DFT results

[PET-MAD-S 1.6 (machine-learned potential)] WMoO6 (P4/mmm): bulk modulus B0 = 215 GPa
[PBE+U] KMnVO4 (Pnma): net magnetization = 0.00 μB per atom
[PBE+D3(BJ)] W2SSe3 (P2/m): lattice constant a = 5.621 Å, unit cell dimension b = 3.249 Å, c-axis length = 12.66 Å, mass density = 9.148 g/cm³, average nearest-neighbor distance = 2.470 Å, lattice parameter β (conventional cell) = 90.51 deg
[rev-vdW-DF2] ZnSnO2 (P4/nmm), at 16 GPa: mass density = 6.880 g/cm³, average nearest-neighbor distance = 2.096 Å, minimum distance from Sn to its nearest neighbors = 2.213 Å, longest Sn–neighbour distance in the first coordination sphere = 2.213 Å, ΔV/V0 = -23.70 %
[r²SCAN] CaCuP (P63/mmc), +3% strain along the [0001] axis, no transverse cell relaxation: lowest optical-branch frequency at the BZ center (negative for an imaginary mode) = 93.59 cm^-1
[GFN1-xTB (tight binding)] WZ aluminum arsenide: lowest optical-branch frequency at the BZ center (negative for an imaginary mode) = 38.14 cm^-1
[MS2] Ge3SiO8 (C2/m) (remark: doubtful: it includes the strain energy of another functional's geometry): ΔEf = -2.04 eV atom⁻¹
[r²SCAN] KScPb2O6 (Amm2): lattice constant a = 8.438 Å, unit cell dimension b = 5.889 Å, c-axis length = 6.151 Å, mass density = 6.459 g/cm³, average nearest-neighbor distance = 2.169 Å, minimum distance from Pb to its nearest neighbors = 2.106 Å
[SevenNet-0 (machine-learned potential)] Ni6BSi2 (P-62m), +0.5% isotropic strain within the (0001) plane: volume per atom = 10.3 Å3/atom; vs observed: unstrained Ni6BSi2 (P-62m): volume = 10.38 Å³/atom (diffraction)
[r²SCAN] TaVN2 (P4/mmm): ΔEf = -1.20 eV atom⁻¹
[SevenNet-0 (machine-learned potential)] CdScGaC2 (P-4m2): ΔEf = 0.66 eV atom⁻¹
[PBEsol] InGa4AsSb4 (R3m), +2% isotropic strain within the (0001) plane: density of states within about 0.2 eV of the Fermi energy = 0.056 states/eV per atom, E_strain = 7.087 meV atom⁻¹, mean in-plane stress σ∥ (positive = tensile) = 1.995 GPa
[r2SCAN+rVV10] Fe2Sn (Cmmm) (remark: doubtful: it includes the strain energy of another functional's geometry): ΔEf = 0.45 eV atom⁻¹
[PBEsol] rock-salt silver bromide, +1% isotropic strain within the (111) plane (remark: doubtful): directionally averaged hole effective mass (harmonic mean) = 0.500 mₑ; vs observed: unstrained AgBr (Fm-3m): hole mass = 0.79 m_e (single crystal, polaron mass; one of two values from band anisotropy, cyclotron resonance)
[revTPSS] CoPdNi (P3m1): net magnetization = 0.94 μB per atom
[r²SCAN] lead bromide (PbBr2), isolated sheet: in-plane ⟨Y2D⟩ = 14.89 N/m
[TPSS] LaFe4Sb12 (Im-3): density of states within about 0.4 eV of the Fermi energy = 0.327 states/eV per atom, degree of spin polarisation around EF = -51.19 %, largest local magnetic moment (spin contribution) = 0.345 μB
[r²SCAN] Sn2SiGeSe8 (Pmmm): density of states within about 0.4 eV of the Fermi energy = 0.304 states/eV per atom
[PW91] Al3NAs2 (I-4m2): volume per atom = 18.5 Å3/atom
[EDIP (force field)] 2H-silicon carbide (remark: without LO-TO splitting): highest-frequency Γ mode without LO–TO splitting = 1093 cm^-1; vs observed: SiC (3-layer polytype, F-43m): highest zone-centre phonon = 795 cm⁻¹ (Raman)
[PBE+U] LiNiMo2O8 (C2/c): lattice constant a = 9.308 Å, unit cell dimension b = 11.69 Å, c-axis length = 4.937 Å, lattice parameter β (conventional cell) = 90.60 deg
[optB86b-vdW] Fe2Ni (Cmme): density of states within about 0.2 eV of the Fermi energy = 1.088 states/eV per atom, degree of spin polarisation around EF = -0.05 %, largest local magnetic moment (spin contribution) = 2.392 μB
[PET-MAD-S 1.6 (machine-learned potential)] cinnabar HgTe (P3121) (remark: without LO-TO splitting): highest-frequency Γ mode without LO–TO splitting = 181 cm^-1; vs observed: HgTe (zinc blende, F-43m): highest zone-centre phonon = 116 cm⁻¹ (film, 1.5 K, resonant Raman scattering)
[PBEsol] SrAgBi (P63/mmc) (remark: doubtful: it includes the strain energy of another functional's geometry): ΔEf = -0.61 eV atom⁻¹